DFT results

According to EAM (force field), W5Pt [Cmmm] (remark: doubtful: it relaxed to a cell whose proportions differ from the given one's by over 8%) has a volume per atom of 16.1 Å³/atom.
According to PBEsol, SrLaIr₄ [F-43m, no. 216] has a volume per atom of 18.6 Å³/atom.
According to r2SCAN+rVV10, CaTl₂O₂ [R-3m, no. 166] has a volume per atom of 19.0 Å³/atom.
At the r2SCAN level, TaPtCu₄ [F-43m, no. 216] shows a volume per atom of 12.8 Å³/atom.
At the r2SCAN level, InGaY₂N₄ [R3m, no. 160] (+1.2% uniaxial strain along [11-20]) shows a volume per atom of 15.9 Å³/atom.
According to HSE06, Ga₄As₂BiP [I-4, no. 82] has a volume per atom of 24.2 Å³/atom.
At the WC level, RhSn2 [I4/mcm] shows a volume per atom of 19.9 Å³/atom. Measurements on RhSn2 (I4/mcm) find a volume of 19.25 Å³/atom (diffraction).
According to r2SCAN, CuAl₅ [C2/m, no. 12] has a volume per atom of 15.1 Å³/atom.
According to PBEsol, Na₃TeO₃F₃ [R3, no. 146] (at 6 GPa) has a volume per atom of 12.2 Å³/atom.
According to r2SCAN, KSr₃Zn₂ [P4mm, no. 99] has a volume per atom of 39.6 Å³/atom.
At the PBEsol level, SiO₂ (silicon(IV) oxide) [Cc, no. 9] (-0.8% biaxial strain in the (010) plane) shows a volume per atom of 15.1 Å³/atom. Experiment gives unstrained SiO2 (Cc) a volume of 14.74 Å³/atom (diffraction).
At the PET-OMAD-S (machine-learned potential) level, Sr₄Au₄InAg₃ [P1, no. 1] shows a volume per atom of 24.5 Å³/atom.